KTiSSe (Pmm2) by PET-OMat-S (machine-learned potential) (remark: without LO-TO splitting) -> highest Γ-point phonon frequency 316 cm^-1
t-tellurium, +2% uniaxial strain along [11-20] by PBE+D3 (remark: without LO-TO splitting) -> highest Γ-point phonon frequency 128 cm^-1 [measured: unstrained Te (crystalline tellurium (helical chains), P3121): highest zone-centre phonon = 144 cm⁻¹ (Raman spectroscopy)]
antiperovskite Ca3OSn (Pm-3m, No. 221), +1.5% uniaxial strain along [001] by DFT (PBE) (remark: without LO-TO splitting) -> highest Γ-point phonon frequency 285 cm^-1
delta-hafnium mononitride by DFT (PBEsol) (remark: without LO-TO splitting) -> highest Γ-point phonon frequency 512 cm^-1